Formula  Symmetry  System  Theory  Remark  Result  observed
Ba<sub>3</sub>La<sub>6</sub>Fe<sub>2</sub>Co  P-31m, #162  -  MACE-MPA-0 (machine-learned potential)  -  C<sub>11</sub> 32.31 GPa; C<sub>12</sub> 19.84 GPa; C<sub>13</sub> 10.14 GPa; C<sub>33</sub> 26.83 GPa; C<sub>44</sub> 1.99 GPa  -
Ni4Au3In3  P2/m  -  rVV10  -  mean density of states in a window of roughly ±0.2 eV centred on E<sub>F</sub> 0.543 states/eV per atom  -
SnPt<sub>3</sub>Se<sub>8</sub>  C2/m, #12  sheared by +2.25% between the [010] and [100] axes  r²SCAN+D3(BJ)  -  E<sub>strained</sub> − E<sub>unstrained</sub> 0.462 meV atom⁻¹; σ<sub>shear</sub> 0.288 GPa  -
cubic double perovskite barium magnesium tungstate  -  -  HSE06  -  theoretical band gap 4.37 eV  -
WRhPd<sub>6</sub>  P4/mmm, #123  -  PBEsol  -  volume per atom 14.5 Å3/atom  -
Ta<sub>10</sub>Nb<sub>3</sub>  P-1, #2  at 6 gigapascals  PBEsol  -  volume per atom 17.1 Å3/atom  -
SrAl6Zn4  P-6m2  -  vdW-DF-C09  doubtful  mean density of states in a window of roughly ±0.4 eV centred on E<sub>F</sub> 0.370 states/eV per atom  -
NbVPt6  P4/mmm  -  MVS  -  net spin moment 0.28 μB/atom  -
AsTe<sub>2</sub>  C2/m, #12  -  vdW-DF  -  volume per atom 37.5 Å3/atom  -
PbSrBiSbO<sub>6</sub>  F-43m, #216  -  MS-PBEl  -  E<sub>f</sub> -1.47 eV/atom  -
Sr<sub>2</sub>ScNbO<sub>6</sub>  I4/m, #87  -  PBEsol  -  E<sub>f</sub> -3.23 eV/atom  -
W2TaSe4Te2  P3m1  -  HSE06  doubtful: it includes the strain energy of another functional's geometry  E<sub>f</sub> -0.49 eV/atom  -
InAl<sub>4</sub>N<sub>2</sub>As<sub>3</sub>  R3m, #160  -  SevenNet-0 (machine-learned potential)  -  C<sub>44</sub> 26.27 GPa; ν (Hill average) 0.347; Vickers hardness predicted by an empirical model 3.835 GPa; longitudinal wave velocity of the polycrystalline aggregate 5.080 km s⁻¹; transverse acoustic velocity v<sub>T</sub> in polycrystalline form 2.456 km s⁻¹; Debye temperature Θ<sub>D</sub> from the average sound velocity 309.3 K  -
Pb<sub>2</sub>HgS<sub>2</sub>Br<sub>2</sub>  C2/m, #12  -  rev-vdW-DF2  -  E<sub>f</sub> -0.71 eV/atom  -
Y<sub>6</sub>PdIn<sub>2</sub>  P-62m, #189  sheared by +2.4% between the [1-100] and [11-20] axes  r2SCAN  -  mean density of states in a window of roughly ±0.2 eV centred on E<sub>F</sub> 1.375 states/eV per atom; E<sub>strained</sub> − E<sub>unstrained</sub> 1.182 meV atom⁻¹; σ<sub>shear</sub> 0.573 GPa  -
cesium lead tribromide  Cmcm, #63  under uniaxial strain of -2% in the [100] direction  PET-OMat-S (machine-learned potential)  -  E<sub>strained</sub> − E<sub>unstrained</sub> 1.093 meV atom⁻¹; uniaxial stress (+ tensile, − compressive) -0.428 GPa  -
NiSbSn  R-3m, #166  (0001) plane strained biaxially by -1.5%, remaining dimensions unchanged  r2SCAN  -  theoretical band gap 0.00 eV  -
ErCsSe2  R-3m  using the CsErS2 cell parameters  PBEsol  -  mean nearest-neighbour (NN) spacing 2.923 Å; mean bond length between the Se site and its 3 nearest neighbours 2.776 Å  -
Au6Al  R-3  at 5 GPa  r2SCAN  -  unit cell dimension a 11.83 Å; lattice parameter c 2.903 Å; volumetric mass density 17.11 g cm⁻³; mean nearest-neighbour (NN) spacing 2.609 Å  -
MgHg<sub>2</sub>ZnSe<sub>4</sub>  Aem2, #39  -  N12  doubtful: it includes the strain energy of another functional's geometry  relative energy vs. I-42m ordering 1.607 meV atom⁻¹  -
orthorhombic inverse perovskite Ca<sub>3</sub>SiO  Pnma, #62  (010) biaxial strain, ε = -0.5%  PBEsol  -  theoretical band gap 0.00 eV  unstrained Ca3SiO (Pnma): band gap 0.87 eV (powder, diffuse reflectance)
Na<sub>2</sub>ZnSiTe<sub>4</sub>  I-4, #82  -  HSE06  -  theoretical min. direct gap 2.634 eV; m<sub>h</sub>* (harmonic average over directions) 0.447 m0  -
TlPbI2Br  Pmmm  at 1.5 GPa  r2SCAN  -  m<sub>h</sub>* (harmonic average over directions) 0.312 m0  -
In<sub>4</sub>Al<sub>3</sub>P<sub>4</sub>As<sub>3</sub>  R3m, #160  at 1.5 gigapascals  PBEsol  -  volume per atom 23.8 Å3/atom  -
FePt<sub>2</sub>  I4<sub>1</sub>/amd, #141  ferromagnetically ordered  r2SCAN  -  net spin moment 1.34 μB/atom  -
C<sub>5</sub>H<sub>6</sub>N<sub>2</sub>O<sub>5</sub>  P-1, #2  (001) biaxial strain, ε = -1.2%  HSE06+D3(BJ)  -  theoretical min. direct gap 3.709 eV; m<sub>h</sub>* (harmonic average over directions) 2.111 m0  -
Nb<sub>4</sub>Ta<sub>3</sub>Mo<sub>2</sub>  P-3m1, #164  at 4 gigapascals  PBEsol  doubtful  mean density of states in a window of roughly ±0.2 eV centred on E<sub>F</sub> 0.956 states/eV per atom  -
indium selenoiodide  P3m1, #156  -  MS2  -  m<sub>h</sub>* (harmonic average over directions) 0.609 m0  -
NaAgC<sub>2</sub>  P4<sub>2</sub>/mmc, #131  -  DD-PBE0  -  theoretical band gap 3.21 eV  -
Ag<sub>3</sub>AlGa<sub>2</sub>S<sub>6</sub>  P31m, #157  P31m site ordering, fraction of unlike pairs = 33%  rSCAN  -  theoretical band gap 1.34 eV  -
Ba2RhAu  R3m  -  HSE06  -  theoretical band gap 0.00 eV  -
C<sub>10</sub>H<sub>10</sub>Br<sub>2</sub>N<sub>2</sub>Pd  C2/m, #12  -  rVV10  doubtful  m<sub>h</sub>* (harmonic average over directions) 4.084 m0  -